When In1 O4 V1 [I41/amd] is calculated with r2SCAN meta-GGA, the atomic volume is 12.2 Å³ per atom. In experiments on In1 O4 V1 (Cmcm), the volume is 13.53 Å³/atom (diffraction). We ran r2SCAN+rVV10 on Nb1 S3 Se1 W1 [Pm] and found that its atomic volume is 19.4 Å³ per atom. When Co(HCO2)2·2H2O [P21/c] is calculated with r2SCAN+U, the atomic volume is 9.4 Å³ per atom. Experimentally, Co(HCO2)2·2H2O (P21/c) has a volume of 9.44 Å³/atom (100 K, diffraction). We ran r2SCAN+rVV10 on beta-brass (CuZn) [Pm-3m] and found that its atomic volume is 12.3 Å³ per atom. Measurements on it find a volume of 12.77 Å³/atom (diffraction). We ran B3LYP on Cu2 S3 Si1 [Cc] and found that its atomic volume is 18.8 Å³ per atom. When Cu8 Hf1 S12 Sn3 [P1] is calculated with B3LYP, the atomic volume is 21.5 Å³ per atom. We ran r2SCAN+rVV10 on Mo1 O2 Sc1 [P2/c] and found that its atomic volume is 13.2 Å³ per atom. We ran HSE06+D3 on Na2ZrCl6 [R-3] and found that its atomic volume is 24.8 Å³ per atom.